{"formula": "RbTe (rubidium telluride)", "sg": "Pbam", "xc": "revPBE0", "calculated E_g (direct) [eV]": 2.459}
{"formula": "CsIrS₂ (cesium iridium sulfide)", "sg": "R3̄m", "xc": "vdW-DF-cx", "calculated E_g (direct) [eV]": 1.391}
{"formula": "double perovskite Ba₂MgTeO₆", "xc": "PBEsol", "remark": "doubtful: two programs disagree under PBEsol", "calculated E_g (direct) [eV]": 2.087}
{"formula": "Al₃AsSb₂", "sg": "I4̄m2", "case": "+1.5% uniaxial strain along [001]", "xc": "RS-DDH", "calculated E_g (direct) [eV]": 1.420}
{"formula": "BaSr₃Mg₂As₄ (barium strontium magnesium arsenide)", "sg": "Cm", "case": "+1.5% uniaxial strain along [001]", "xc": "AM05", "calculated E_g (direct) [eV]": 0.935}
{"formula": "Sr₂Sb₂O₂S₃", "sg": "C2/m", "case": "+2.4% biaxial strain in the (001) plane, other dimensions held", "xc": "DD-RSH-CAM", "calculated E_g (direct) [eV]": 1.822, "measured": "unstrained Sr2Sb2O2S3 (P21/c): band gap 2.44 eV (powder, diffuse reflectance)"}
{"formula": "SrVNO₂", "sg": "Ima2", "xc": "evGW@r²SCAN", "calculated E_g (direct) [eV]": 3.951}
{"formula": "K₂AcLaSe₄ (potassium actinium lanthanum selenide)", "sg": "P2/m", "xc": "DSH", "calculated E_g (direct) [eV]": 3.918}
{"formula": "Bi₄TeSe₅", "sg": "Cm", "xc": "LC-ωPBE", "calculated E_g (direct) [eV]": 4.471}
{"formula": "Li2TlPO4", "sg": "I-42m", "xc": "HSE06", "calculated E_g (direct) [eV]": 4.610, "elastic constant C11 [GPa]": 88.29, "elastic constant C12 [GPa]": 73.67, "elastic constant C13 [GPa]": 38.31, "elastic constant C33 [GPa]": 90.88, "elastic constant C44 [GPa]": -7.17}
{"formula": "Ba₄Zr₃PbO₁₂ (barium zirconium lead oxide)", "sg": "Im3̄m", "xc": "PBEsol", "calculated E_g (direct) [eV]": 2.435}
{"formula": "MoN2", "sg": "P63/mmc", "case": "at 10 GPa", "xc": "HSE06", "calculated E_g (direct) [eV]": 1.704}
{"formula": "Na₂MgSnSe₄ (sodium magnesium tin selenide)", "sg": "I4̄", "case": "at 1.5 GPa", "xc": "HSE06", "calculated E_g (direct) [eV]": 2.607}
{"formula": "Cs₂SnCl₅Br", "sg": "I4mm", "xc": "PBE0", "calculated E_g (direct) [eV]": 4.274}
{"formula": "Pb₇S₅Se₂", "sg": "R3̄m", "xc": "LDA", "calculated E_g (direct) [eV]": 0.251}
{"formula": "CsRb2Br3", "sg": "P-3m1", "case": "on the lattice of CsRb2Cl3", "xc": "N12", "calculated E_g (direct) [eV]": 4.647}
{"formula": "P₂Se₃", "sg": "P3̄m1", "xc": "LDA", "remark": "doubtful: the gap is so narrow that the bands may be crossed or inverted", "calculated E_g (direct) [eV]": 0.272}
{"formula": "K₃Cu₃P₂ (potassium copper phosphide)", "sg": "R3̄m", "case": "at 2 GPa", "xc": "PBEsol", "calculated E_g (direct) [eV]": 1.099}
{"formula": "Al₄NSb₃", "sg": "I4̄2m", "xc": "HSE06", "calculated E_g (direct) [eV]": 0.947}
{"formula": "Ge₃SeTe₂", "sg": "Immm", "xc": "r2SCAN", "calculated E_g (direct) [eV]": 0.165}
{"formula": "Cs₂TiBr₅I", "sg": "I4mm", "case": "+1% biaxial strain in the (110) plane", "xc": "r²SCANh+SOC", "calculated E_g (direct) [eV]": 1.928, "strain energy [meV/atom]": 0.368, "average in-plane normal stress (+ tensile, − compressive) [GPa]": 0.155}
{"formula": "SiSe₂", "sg": "Fdd2", "case": "on the lattice of GeSe2", "xc": "HSE06", "calculated E_g (direct) [eV]": 3.050}
{"formula": "AuAlS₂ (gold aluminum sulfide)", "sg": "P2/c", "case": "+2.25% uniaxial strain along [001], other dimensions held", "xc": "DD-PBE0", "calculated E_g (direct) [eV]": 2.331}
{"formula": "CuAgB₂S₂Se₂", "sg": "C2", "case": "+1.6% biaxial strain in the (010) plane, other dimensions held", "xc": "r2SCAN", "calculated E_g (direct) [eV]": 2.110}